hexagonal CdS, at 4.5 gigapascals by DFT-LDA => volume 22 Å³ per atom; vs measured: CdS (P63mc) at ambient pressure: volume 25.12 Å³/atom (diffraction)
AsAlNSb (space group R3m) by DFT (r2SCAN) => volume 21 Å³ per atom
Cu3Au-type HfIr3 by optB88-vdW => volume 16 Å³ per atom; vs measured: volume 15.23 Å³/atom (diffraction)
Ba2ZnN2 (space group I4/mmm) by PET-OMat-S (machine-learned potential) => volume 23 Å³ per atom; vs measured: volume 22.51 Å³/atom (diffraction)
Nb2CIn MAX phase (space group P63/mmc) by MACE-MPA-0 (machine-learned potential) => volume 16 Å³ per atom
ordered Sr0.5Ca0.5O (space group P4/mmm) by PET-OMat-S (machine-learned potential) => volume 16 Å³ per atom
RuRhAgTi (space group F-43m) by DFT-LDA => volume 14 Å³ per atom
fluorite-type CoSi2 (space group Fm-3m), +1.5% uniaxial strain along [001] by DFT (r2SCAN) => volume 13 Å³ per atom; vs measured: unstrained CoSi2 (Fm-3m): volume 12.87 Å³/atom (diffraction)
Sr4SO3 (space group Pm-3m) by DFT (PBE) => volume 21 Å³ per atom
SrZn2P2 (space group P-3m1) by PET-OMat-S (machine-learned potential) => volume 21 Å³ per atom
AlB2N2P (space group I-4m2) by DFT (PBEsol) => volume 9 Å³ per atom
TiAl3 (space group P4/mmm) by MACE-MPA-0 (machine-learned potential) => volume 16 Å³ per atom